DFT results

Measurements on CaV2O6 (C2/m) find a formation enthalpy of -2329 kJ/mol (298 K, Kubaschewski's thermochemical tables). Calculations on tetragonal calcium metavanadate (CaV2O6) [I4mm] with hybrid DFT (HSE06) yield a formation energy per atom of -2.54 eV/atom. Calculations on HfZrWC3 [P3m1] with DFT (PBEsol) yield a formation energy per atom of -0.65 eV/atom. Calculations on monoclinic As2SeS2 [P2_1/c] with r²SCAN+rVV10 yield a formation energy per atom of -0.15 eV/atom. Calculations on TlBaLaSi3O9 [Cc] with DFT (r2SCAN) yield a formation energy per atom of -3.00 eV/atom. Calculations on LiSi2As3 [Cmc21] with r²SCANh yield a formation energy per atom of -0.28 eV/atom. Calculations on Ca9Hg11O20 [P-1] with r²SCAN0 yield a formation energy per atom of -1.68 eV/atom. Calculations on cubic bismuth arsenide (BiAs) [Fm-3m] with r²SCAN+rVV10 yield a formation energy per atom of 0.01 eV/atom. Calculations on Hf3H8 [R-3m] with DFT (r2SCAN) yield a formation energy per atom of -0.42 eV/atom. With HSEsol, we obtain for monoclinic tritin tetroxide (Sn3O4) [P2_1/c] a formation energy per atom of -1.50 eV/atom. Measurements on SnSe (Pnma) find a formation enthalpy of -89.96 kJ/mol. Calculations on orthorhombic tin selenide (SnSe) [Cmc2_1] with hybrid DFT (HSE06) yield a formation energy per atom of -0.43 eV/atom. Calculations on hexagonal PaNb3O10 [P6mm] with r²SCAN+rVV10 yield a formation energy per atom of -3.10 eV/atom. Calculations on Mg5Hf7Zr2N14 [C2/m] with DFT (r2SCAN) yield a formation energy per atom of -1.73 eV/atom.